## Ag3BiS4 (space group I-42m)
r²SCAN results
remark: without LO-TO splitting
highest-frequency Γ mode without LO–TO splitting: 260 1/cm

## Hf$_{2}$Nb$_{2}$CN$_{3}$ (space group P-3m1)
PBEsol+DMFT results
maximum PM-phase persistent d-shell moment: 0.014 μB
maximum equal-time d-shell moment: 1.575 μB
effective mass enhancement: 1.038

## HfSnO4 (space group C2/c), +0.75% biaxial strain in the (100) plane
GGA-PBEsol results
volume per atom: 11.4 Å^3/atom

## CuInSSe (space group I2$_{1}$2$_{1}$2$_{1}$), -2.25% uniaxial strain parallel to [001]
B3PW91 results
volume per atom: 23.1 Å^3/atom

## PbSnS$_{2}$ (space group R-3m)
PET-OMat-S (machine-learned potential) results
volume per atom: 26.0 Å^3/atom

## LaHgSbO (space group P4/nmm)
SCAN+rVV10 results
volume per atom: 22.6 Å^3/atom

## IrNiCuAl (space group F-43m)
r²SCAN results
ρ: 11.48 g cm⁻³
mean nearest-neighbour distance: 2.522 Å
cell parameter a: 5.824 Å
⟨d⟩ from the Ni site to its 8 NNs: 2.522 Å

## RbAuO$_{2}$ (space group C2/m)
r²SCAN results
volume per atom: 18.5 Å^3/atom
measured: RbAuO2 (Cmcm): volume 20.89 Å³/atom (diffraction)